DFT results

When trigonal MnLi₂N₂ [P-3m1, no. 164] is calculated with LAK, the mean atomic volume is 8.4 Å^3/atom.
We ran MACE-MPA-0 (machine-learned potential) on trigonal MoTaHfC₃ [P3m1, no. 156] (strained +3% in shear between [1-100] and [11-20]) and found that its strain energy is 5.902 meV per atom and its tangential stress is 5.571 GPa.
We ran WC on monoclinic Ni₃Fe₂Mn [P2/m, no. 10] and found that its magnetic moment is 1.41 Bohr magnetons per atom.
We ran r2SCAN+rVV10 on Sr3ZrOsO7 [I4mm] (remark: doubtful: it includes the strain energy of another functional's geometry) and found that its heat of formation is -2.83 eV atom⁻¹.
When L12 NiAu₃ [Pm-3m, no. 221] is calculated with SevenNet-0 (machine-learned potential), the GH is 14.04 GPa, the Young's modulus E in the Hill approximation is 40.81 GPa, the C11 is 166.4 GPa, the C12 is 134.0 GPa, the C44 is 12.75 GPa and the VRH Poisson's ratio is 0.453.
When BaSrIrO4 [I4mm] is calculated with DFT (PBEsol), the mean atomic volume is 14.3 Å^3/atom.
When WTiSi2 [Pmc21] (+1% uniaxial strain along [001]) is calculated with MACE-MPA-0 (machine-learned potential) (remark: doubtful: it relaxed to a cell whose proportions differ from the given one's by over 8%), the strain energy is 0.507 meV per atom and the uniaxial stress (+ tensile, − compressive) is 1.179 GPa.
We ran DFT (PBEsol) on tetragonal MgNaAs [P4/nmm, no. 129] (uniaxial strain ε = -0.5% along [100]) and found that its mean atomic volume is 22.6 Å^3/atom. Experimentally, unstrained MgNaAs (P4/nmm) has a volume of 23.26 Å³/atom (diffraction).